r²SCAN+rVV10 run on CaFeO₂Br (P4/nmm) finished: volume = 16.8 Å³ per atom
r²SCAN run on HfSn₂O₆ (P2) finished: density = 7.80 g/cm³, cohesive energy = 5.76 eV/atom
r²SCAN run on TlCu₂TiF₉ (Cmm2) finished: formation energy = -2.53 eV per atom
r²SCAN+D4 run on NbS2Cl2 (C2/m) finished: density = 3.44 g/cm³, energy above competing phases = -56 meV/atom [experiment: density 3.45 g/cm³ (monoclinic, X-ray density)]
r²SCAN run on GdRh2Si (R-3m) finished: bulk modulus = 163 GPa
HSE06 run on 2H-BaNiO₃ (P6₃/mmc) finished: calculated least direct gap = 3.25 eV
HSE06 run on Y₂SeBr₃ (Imm2) finished: calculated band gap = 0.00 eV
r²SCANh run on TiO₂ (Cmce) finished: volume = 13.6 Å³ per atom [experiment: TiO2 (P42/mnm): volume 10.41 Å³/atom (diffraction)]
r²SCAN run on NbVF6 (Fm-3m) finished: calculated band gap = 0.56 eV
HSE06 run on Sr₂H₃(NH₂) (Imm2) finished: calculated least direct gap = 4.37 eV
r²SCAN+U run on CaFe₂O₄ (Cmcm) finished: shear modulus = 90.8 GPa, Young's modulus = 233 GPa
r²SCAN run on Pb₂P₂S₆ (P2₁/c) finished: formation energy = -0.55 eV per atom
r²SCAN+U run on BaGdFe2O5 (Pmma) finished: calculated least direct gap = 1.38 eV
PBE+U run on LiFe₂F₇ (C2/c) finished: volume = 14.2 Å³ per atom
r²SCAN run on orthorhombic RuTe₂ finished: net magnetic moment = 0.00 μB per atom
r²SCAN run on Ba₂Pt (R3̄m) finished: density = 5.66 g/cm³, cohesive energy = 3.97 eV/atom, states at Fermi level = 0.46 per eV per atom